Simulation summary

AlZrSc5Sn [No. 38] was studied in MACE-MPA-0 (machine-learned potential) (remark: without LO-TO splitting), where its ω_max(Γ) equals 229 cm⁻¹.
Ti3Co2Cu [No. 123] ([001], [100] shear strain component = +1.5%) was studied in hybrid DFT (HSE06), where its calculated bandgap equals 0.00 eV.
Within optB88-vdW, Al6N4PAs [P3m1] is found to have a calculated bandgap of 0.00 eV.
NaCl-type yttrium monosulfide was studied in DFT (r2SCAN), where its heat of formation equals -2.29 eV atom⁻¹.
Within DFT (r2SCAN), ordered CuAlSeTe0.5S0.5 [No. 1] is found to have an average volume per atom of 22.1 A^3/atom.
Within DFT (r2SCAN), TaRh5 [Cmmm] (-0.5% biaxial strain in the (010) plane) is found to have an average volume per atom of 14.2 A^3/atom.
Within PBEsol+D3(BJ), NaCl-type tin antimonide is found to have an average volume per atom of 27.0 A^3/atom. In experiments on SnSb (Fm-3m), the volume is 28.79 Å³/atom (diffraction).
Au2Se [No. 224] was studied in M11, where its calculated bandgap equals 7.89 eV.
MnCo4Te6 [No. 148] (-2% (0001) biaxial strain) was studied in hybrid DFT (HSE06) (remark: not the ground state), where its calculated bandgap equals 0.00 eV.
Within rVV10, C6H6F8O6 [C2/c] (at 3 GPa) is found to have an a of 19.20 Å, a b-axis lattice constant of 4.950 Å, a c-axis lattice parameter of 10.20 Å, a ρ of 2.324 g cm⁻³, a mean nearest-neighbor separation of 1.238 Å and a shortest center-to-vertex distance in the C coordination polyhedron of 1.251 Å. Measurements on C6H6F8O6 (C2/c) find a = 21.793, b = 5.254, c = 10.807 Å (single crystal, 293 K, single-crystal diffraction, on the paper's own axes).
Cu2BiInSe4 [No. 121] was studied in DFT-PBEsol, where its average volume per atom equals 25.6 A^3/atom.
Within DFT-PBEsol, Pb3Sn3S2Se4 [No. 164] is found to have a calculated bandgap of 0.00 eV.